According to r2SCAN, monoclinic Ti6FePd (C2/m) has an interband ε2 (3 eV) of 19 and an interband ε2 (5 eV) of 8.7.
At the r²SCAN+rVV10 level, C16H24Br2N4O2S2 (P-1) shows a nearest neighbours (H–Br) of 2.27 Å.
At the r²SCAN+rVV10 level, monoclinic AgSnBr3 (P21/m) shows a volume of 28.9 Å³ per atom.
According to r2SCAN, hexagonal Eu3MnAlS7 (P63) has a states at the Fermi level of 1.00 per eV per atom.
According to r2SCAN, ScZr2Ni3Al3 (Amm2) has a mean Bader charge (Sc) of 1.54 e, a mean Bader charge (Zr) of 1.48 e, a mean Bader charge (Ni) of -2.38 e and a mean Bader charge (Al) of 0.89 e.
At the r²SCAN shifted to the HSE06 gap with spin–orbit coupling level, tetragonal Bi3O4At (P4/mmm) shows a refractive index at long wavelengths of 2.98, an electronic permittivity of 8.85, a refractive index at 589 nm of 2.96, a birefringence at long wavelengths of 0.390, a birefringence at 589 nm of 0.032 and an onset of direct absorption at 1 per μm of 0.78 eV.
At the r2SCAN level, monoclinic Mg2O(SO4) (C2/m) shows a gap slope with pressure of 8.0 meV/GPa, a computed gap slope with log volume of -0.41 eV, a computed least direct gap slope with log volume of -0.44 eV and a hydrostatic bulk modulus of 52.1 GPa.
At the r²SCAN+rVV10 level, orthorhombic ordered BaTe0.25Se0.75 (Pmmm) shows a bulk modulus of 38 GPa.
According to r²SCAN+rVV10, rhombohedral Ce2SiBr2 (R-3m) has a distance to the next valence band of its spin of 0.00 eV.
According to r²SCAN+rVV10, FeIn2Se4 (I-42m) has a shear modulus of 17.9 GPa, a Young's modulus of 46.0 GPa, a Poisson ratio of 0.29, a density of 5.25 g/cm³, a hydrostatic bulk modulus of 35.8 GPa and a universal anisotropy index of 1.5.
According to r2SCAN, hexagonal Er2NiAs2 (P63/mmc) has an electrons per atom (filled shells, Er 5d) of 2.1, an electrons per atom (filled shells, Ni 3d) of 9.0, a band centre from the Fermi level (filled shells, Ni 3d) of -1.74 eV, an electrons per atom (filled shells, As 4s) of 1.5, a band centre from the Fermi level (filled shells, As 4s) of -11.35 eV and an electrons per atom (filled shells, As 4p) of 3.9.
At the r2SCAN level, orthorhombic U2SiO8·2H2O (Fddd) shows a mean Bader charge (U) of 3.10 e, a mean Bader charge (H) of 0.65 e, a mean Bader charge (Si) of 3.31 e and a mean Bader charge (O) of -1.21 e.
According to r2SCAN, monoclinic ErScO2Se (P21/m) has an electrons per atom (filled shells, Se 4p) of 4.9 and a band centre from the valence band top (filled shells, Se 4p) of -1.60 eV.
According to r2SCAN, YSc2As3 (P-3m1) has a mean Bader charge (Y) of 1.80 e, a mean Bader charge (Sc) of 1.69 e and a mean Bader charge (As) of -1.73 e.
At the r2SCAN level, Ra2AcOsO6 (Fm-3m) shows a net moment of 0.00 μB per atom.
Measurements on BaMnO3 (P63cm) find an ordered moment of 1.31 μB (for Mn, at 1.7 K, by neutron diffraction, on a powder). At the r²SCAN+U level, low-temperature 2H-BaMnO3 shows a largest spin moment within a sphere of 2.54 μB, a mean spin splitting in the top 1 eV of filled states of 0.005 eV, a mean spin splitting in the bottom 1 eV of empty states of 0.005 eV and a best other order less best altermagnet of 0.1 meV per magnetic atom.
At the r²SCAN+U level, trigonal Sr3CeFe2O9 (P-3m1) shows a volume of 13.1 Å³ per atom.
According to r2SCAN, tetragonal RbMnRuAs2 (I-4m2) has a plasma frequency of 2.96 eV, a rms Fermi velocity of 3.67 ×10⁵ m/s, a resistivity times mean free path of 23.2 ×10⁻¹⁶ Ω m², a lowest plasma frequency of 1.37 eV, a highest plasma frequency of 3.49 eV and a resistivity times mean free path along best axis of 16.8 ×10⁻¹⁶ Ω m².
At the r2SCAN level, tetragonal CaCuSi3 (I4mm) shows an interband ε2 (0.5 eV) of 29, an interband ε2 (0.75 eV) of 18, an interband ε2 (1 eV) of 13, an interband ε2 (1.25 eV) of 15, an interband ε2 (1.5 eV) of 22 and an interband ε2 (2 eV) of 23.
According to r²SCAN+rVV10, rhombohedral BaCaRhGa (R3m) has a wavelength (dip in reflectance) of 570 nm and a reflectance (dip in reflectance) of 46 %.
According to r2SCAN, orthorhombic LuAsSe (Pnma) has a states at the Fermi level per eV per atom of its element (Lu 5d) of 0.004, a states at the Fermi level per eV per atom of its element (Lu 4f) of 0.00, a states at the Fermi level per eV per atom of its element (As 4s) of 0.003, a states at the Fermi level per eV per atom of its element (As 4p) of 0.023 and a states at the Fermi level per eV per atom of its element (Se 4p) of 0.002.
At the r2SCAN level, tetragonal YbCo2Si2 (I4/mmm) shows a wavelength (dip in reflectance) of 480 nm and a reflectance (dip in reflectance) of 39 %.
According to r²SCAN+rVV10, triclinic C9H17B10NO (P-1) has an electron density of states mass of 8.2 m_e, an effective density of conduction states at 300 K of 5.9e+20 per cm³, a distance to the next conduction band of 0.00 eV, a hole mass of 29 m_e, a hole density of states mass of 15 m_e and an effective density of valence states at 300 K of 1.5e+21 per cm³.
According to r²SCAN+rVV10, triclinic C10H11Br3N4NiO (P-1) has a nearest neighbours (H–Br) of 2.25 Å and a nearest neighbours (Ni–Br) of 2.52 Å.
According to r2SCAN, Ba5AgZn2 (I4/mcm) has a field gradient Vzz (Ag) of -7.85 ×10²¹ V/m², a field gradient's asymmetry (Ag) of 0.00, a field gradient Vzz (Zn) of -3.43 ×10²¹ V/m², a field gradient's asymmetry (Zn) of 0.42, a quadrupole coupling size (Zn) of 10.1 MHz and a highest NQR line (Zn) of 2.94 MHz.
At the r²SCAN with spin–orbit coupling level, trigonal Rb3N2F9 (P321) shows a valence spin splitting of 1 meV and a conduction spin splitting of 0.00 meV.
According to r2SCAN, tetragonal MgCo5Ga4 (P4/mmm) has a resistivity times mean free path along worst axis of 30.3 ×10⁻¹⁶ Ω m².
According to r²SCAN+U, monoclinic TlNpCl5 (C2/c) has a net moment of 0.00 μB per atom.
According to r2SCAN, orthorhombic Zr3PtO (Cmcm) has a nearest neighbours (Zr–O) of 2.30 Å and a nearest neighbours (Zr–Pt) of 2.76 Å.
At the r²SCAN+rVV10 level, orthorhombic La3ScSe6 (Cmc21) shows a computed least direct gap of 2.29 eV.
At the r2SCAN level, SrGaH4I (C2/m) shows an electron density of states mass of 1.6 m_e, an effective density of conduction states at 300 K of 5.1e+19 per cm³, a distance to the next conduction band of 0.00 eV, a hole mass of 3.7 m_e, a hole density of states mass of 11 m_e and an effective density of valence states at 300 K of 8.6e+20 per cm³.
According to HSE06, monoclinic SrCaNiWO6 (Pc) has a computed least direct gap of 4.44 eV and a computed band gap with spin-orbit coupling of 4.30 eV.